Calculated properties

SrNi2P4 (space group Fddd); r²SCAN; thermal expansion at 300 K (a) 11.7 ppm/K; thermal expansion at 300 K (b) 15.9 ppm/K; thermal expansion at 300 K (c) 5.0 ppm/K
hexagonal niobium diboride; r²SCAN; thermal expansion at 300 K (a) 3.4 ppm/K; thermal expansion at 300 K (b) 3.4 ppm/K; thermal expansion at 300 K (c) 12.3 ppm/K; vs expt.: linear thermal expansion coefficient = 5.51 10⁻⁶/K (polycrystal, in the basal plane, 298 to 1023 K, high-temperature X-ray diffraction), linear thermal expansion coefficient = 9.21 10⁻⁶/K (polycrystal, along c, 298 to 1023 K, high-temperature X-ray diffraction)
4H-SiC (space group P63mc); r²SCAN; thermal expansion at 300 K (a) 2.5 ppm/K; thermal expansion at 300 K (b) 2.5 ppm/K; thermal expansion at 300 K (c) 2.4 ppm/K; vs expt.: linear thermal expansion coefficient = 4.2 10⁻⁶/K (4H, in the basal plane), linear thermal expansion coefficient = 4.68 10⁻⁶/K (4H, along c)
Sc2IrO6 (space group P42/mnm); r²SCAN; thermal expansion at 300 K (a) 3.0 ppm/K; thermal expansion at 300 K (b) 3.0 ppm/K; thermal expansion at 300 K (c) 7.0 ppm/K
Ba2MnTe3 (space group Pnma); r2SCAN+rVV10; thermal expansion at 300 K (a) 15.8 ppm/K; thermal expansion at 300 K (b) 14.6 ppm/K; thermal expansion at 300 K (c) 14.6 ppm/K
Sb4Te3 (space group R-3m); r2SCAN+rVV10; thermal expansion at 300 K (a) 9.4 ppm/K; thermal expansion at 300 K (b) 9.4 ppm/K; thermal expansion at 300 K (c) 27.0 ppm/K
magnesium tetraboride (space group Pnma); r²SCAN; thermal expansion at 300 K (a) -6.7 ppm/K; thermal expansion at 300 K (b) 5.2 ppm/K; thermal expansion at 300 K (c) 18.7 ppm/K
Mn5Si3-type Y5Si3; r²SCAN; thermal expansion at 300 K (a) 7.2 ppm/K; thermal expansion at 300 K (b) 7.2 ppm/K; thermal expansion at 300 K (c) 13.8 ppm/K
Sr4IrO6 (space group R-3c); r²SCAN; thermal expansion at 300 K (a) 12.3 ppm/K; thermal expansion at 300 K (b) 12.3 ppm/K; thermal expansion at 300 K (c) 12.9 ppm/K
rutile MoO2 (space group P42/mnm); r2SCAN+U; thermal expansion at 300 K (a) 4.4 ppm/K; thermal expansion at 300 K (b) 4.4 ppm/K; thermal expansion at 300 K (c) 3.3 ppm/K
NiTa2O6 (space group P42/mnm); r2SCAN+U; thermal expansion at 300 K (a) 5.2 ppm/K; thermal expansion at 300 K (b) 5.2 ppm/K; thermal expansion at 300 K (c) 8.8 ppm/K
zircon scandium vanadate; r²SCAN; thermal expansion at 300 K (a) 1.7 ppm/K; thermal expansion at 300 K (b) 1.7 ppm/K; thermal expansion at 300 K (c) 13.5 ppm/K; vs expt.: linear thermal expansion coefficient = 12.95 10⁻⁶/K (zircon, along c, 293 to 1473 K, high-temperature XRD)